First-principles data

Calculations on tetragonal CaAuLiGe2 (I-4m2, no. 119) with r²SCAN+rVV10 yield a V/N of 19 Å3/atom.
Calculations on CdSnGe2O6 (R3) with rVV10 (remark: doubtful: it relaxed to a cell whose proportions differ from the given one's by over 8%) yield an incompressibility of 61 GPa.
With PBEsol, we obtain for trigonal TaWTi2C4 (P3m1, no. 156) a V/N of 11 Å3/atom.
Calculations on cubic Eu3InO (Pm-3m, no. 221) with r2SCAN (remark: without LO-TO splitting) yield a highest optical phonon frequency at Γ of 231 cm-1.
Calculations on MgNbVO2F8 (Cm) (+3.6% uniaxial strain along [100]) with r²SCAN+D3(BJ) yield a lowest q = 0 optical phonon frequency ν_opt (minus sign if imaginary) of 45.41 cm-1.
Calculations on SrCaGe2Se4 (P2/m) (+2.4% biaxial strain in the (001) plane) with r2SCAN yield a maximum distance from Ca to its first-shell neighbors of 3.014 angstrom and a (001) out-of-plane strain of -2.084 %.
With HSEsol, we obtain for cubic CsRbKSb (F-43m, no. 216) (remark: doubtful) a harmonic average of the effective mass of holes over crystal directions of 0.749 mₑ.
Calculations on Eu4Sb2O (I4/mmm) with MACE-MPA-0 (machine-learned potential) yield a V/N of 29 Å3/atom.
With PBEsol, we obtain for Y2PtGa (Amm2) a theoretical Eg of 0.0 eV.
Calculations on tetragonal Ta3Nb4 (I4/mmm, no. 139) (-0.75% (110) biaxial strain) with HSEsol yield a density of states within about 0.2 eV of the Fermi energy of 1.104 states/eV per atom, an E_strained − E_unstrained of 0.945 meV/atom and a half-trace of the in-plane stress tensor (compression negative) of -1.455 GPa.
Calculations on monoclinic Be4SO3 (Cm, no. 8) with LDA (remark: doubtful) yield a harmonic average of the effective mass of holes over crystal directions of 0.497 mₑ.
Calculations on cubic Fr2MoCuI6 (Fm-3m, no. 225) with HSE06 (remark: not the ground state) yield a net spin moment of 0.3 μB/atom.
Calculations on tetragonal AgCdPO4 (I-4, no. 82) (fixed NaCdPO4 cell) with r2SCAN yield a lowest q = 0 optical phonon frequency ν_opt (minus sign if imaginary) of 52.01 cm-1, a mean high-frequency relative permittivity of 2.965, a directionally averaged long-wavelength refractive index of 1.722 and a ne − no of -0.022.
Measurements on unstrained NiSi2 (Fm-3m) find a volume of 13.17 Å³/atom (diffraction). With PBEsol, we obtain for CaF2-type NiSi2 (-1% (001) biaxial strain) a V/N of 13 Å3/atom.
With HISS, we obtain for rhombohedral Cu3S2 (R32, no. 155) (fixed Pd3S2 cell) a lowest q = 0 optical phonon frequency ν_opt (minus sign if imaginary) of 78.14 cm-1.
Measurements on unstrained Sn (β-Sn, I41/amd) find a highest zone-centre phonon of 132.5 cm⁻¹ (Γ5 mode, neutron scattering). With PBEsol, we obtain for beta-Sn (I41/amd) (-2.4% uniaxial strain along [100]) (remark: without LO-TO splitting) a highest optical phonon frequency at Γ of 133 cm-1.
With EAM (force field), we obtain for tetragonal NiAlCu2 (I-4m2, no. 119) (remark: without LO-TO splitting) a highest optical phonon frequency at Γ of 303 cm-1.
With MACE-MPA-0+D3(BJ) (machine-learned potential), we obtain for monoclinic AcLuO2Se (C2/m, no. 12) an E_form of -3.2 eV atom⁻¹.
With SevenNet-l3i5 (machine-learned potential), we obtain for rhombohedral NbCr2C2 (R-3m, no. 166) (+1.5% [1-100] uniaxial strain) an E_strained − E_unstrained of 1.511 meV/atom and a uniaxial stress (tension positive) of 3.059 GPa.
With HSEsol, we obtain for rhombohedral ordered TiPdGe0.5Si0.5 (R3m, no. 160) (+2.4% (0001) biaxial strain) a theoretical direct gap Eg,dir of 1.544 eV.
With HSE06, we obtain for tetragonal LaAg4Si2 (I4/mmm, no. 139) a theoretical Eg of 0.0 eV.
Calculations on tetragonal perovskite KNbO3 with sX-LDA yield a theoretical direct gap Eg,dir of 3.761 eV.
With PET-OMat-S (machine-learned potential), we obtain for trigonal Sr2CaMg6Sb6 (P-31m, no. 162) an aggregate shear-wave velocity VS of 2.484 km s⁻¹ and a Debye temperature ΘD from the average sound velocity of 263.1 K.
With PET-OMAD-S (machine-learned potential), we obtain for SrIrGe2 (R-3m) (+0.75% biaxial strain in the (0001) plane) an E_strained − E_unstrained of 1.618 meV/atom and a half-trace of the in-plane stress tensor (compression negative) of 1.666 GPa.
Calculations on trigonal GeSi5C5Sn (P3m1, no. 156) (P = 10 GPa) with PET-MAD-S 1.6 (machine-learned potential) yield a lowest q = 0 optical phonon frequency ν_opt (minus sign if imaginary) of 76.68 cm-1.
With PET-OMat-S (machine-learned potential), we obtain for rhombohedral ordered In0.2Ga0.8As0.4Sb0.6 (R3m, no. 160) (+0.75% [0001] uniaxial strain) (remark: without LO-TO splitting) a highest optical phonon frequency at Γ of 237 cm-1.
Calculations on cubic Ta2CrCu (Fm-3m, no. 225) with LDA yield an E_form of 0.1 eV atom⁻¹.
Calculations on tetragonal ordered LaP0.5Sb0.5 (P4/mmm, no. 123) (fixed La2AsSb cell) with PBEsol yield a lowest q = 0 optical phonon frequency ν_opt (minus sign if imaginary) of 61.68 cm-1.
Calculations on cubic LiLuPtSn (F-43m, no. 216) with HSE06 yield an E_form of -1.0 eV atom⁻¹.
Calculations on hexagonal YGe2 (P6/mmm, no. 191) (fixed YSi2 cell) with PBEsol yield a lowest q = 0 optical phonon frequency ν_opt (minus sign if imaginary) of -74.71 cm-1.
With PBEsol, we obtain for TaW2Mo2C5 (P3m1) a lowest q = 0 optical phonon frequency ν_opt (minus sign if imaginary) of 92.98 cm-1, a phonon-induced electrical resistivity parallel to the basal plane at 300 K of 16.16 uOhm cm, a phonon-induced electrical resistivity in the c direction at 300 K of 62.06 uOhm cm, an e-ph coupling constant of 0.320 and an electron mean free path (EMFP) at 300 K of 10.34 nm.
With PET-MAD-S 1.6 (machine-learned potential), we obtain for Li4CuNI2 (Immm) a V/N of 20 Å3/atom.